According to hybrid DFT (HSE06), Ga4Al2PSb5 in P3m1 has a volume of 27.6 Å3/atom.

According to DFT (r2SCAN), Ba3SrSn2S8 in C2 has a volume of 29.8 Å3/atom.

At the r²SCAN+SOC level, NbWSi2C4 in P3m1 shows a volume of 11.8 Å3/atom.

At the DFT (r2SCAN) level, Al3NAs2 in I-4m2 (at 4 GPa) shows a volume of 17.1 Å3/atom.

At the r²SCAN+D3(BJ) level, HfPt3S8 in P-3m1 (-1.5% biaxial strain in the (0001) plane) shows a volume of 19.3 Å3/atom.

At the TM level, MgAlB4 in P6/mmm shows a volume of 8.8 Å3/atom.

Experimentally, SiO2 (P41212) has a volume of 14.36 Å³/atom (301 K, diffraction). According to DFT (PBEsol), alpha-cristobalite SiO2 in P4_12_12 has a volume of 14.8 Å3/atom.

According to DFT-LDA, Bi4SOSe2Cl4 in Cm has a volume of 25.2 Å3/atom.

According to hybrid DFT (HSE06), TiNbZn2 in P4/mmm (uniaxially strained by +2% along [100]) has a volume of 15.7 Å3/atom.

At the hybrid DFT (HSE06) level, NaSe in R3m shows a volume of 26.0 Å3/atom.

At the DFT (r2SCAN) level, LaGe2TaO8 in I-4 shows a volume of 11.3 Å3/atom.

According to PET-MAD-S 1.6+D3(BJ) (machine-learned potential), O1-NiO2 has a volume of 9.9 Å3/atom.

According to DFT-LDA, Cu2HgO3 in R-3m has a volume of 11.1 Å3/atom.

In the lab, ZnO (P63mc) shows a volume of 11.90 Å³/atom (298 K, diffraction). According to rigid-ion Morse (force field), ZnO has a volume of 11.6 Å3/atom.

According to hybrid DFT (HSE06), HgSnF6 in R-3 has a volume of 17.3 Å3/atom.

According to DFT (r2SCAN), PdNi2Ga in P4/mmm (-1.6% biaxial strain parallel to (110)) has a volume of 12.1 Å3/atom.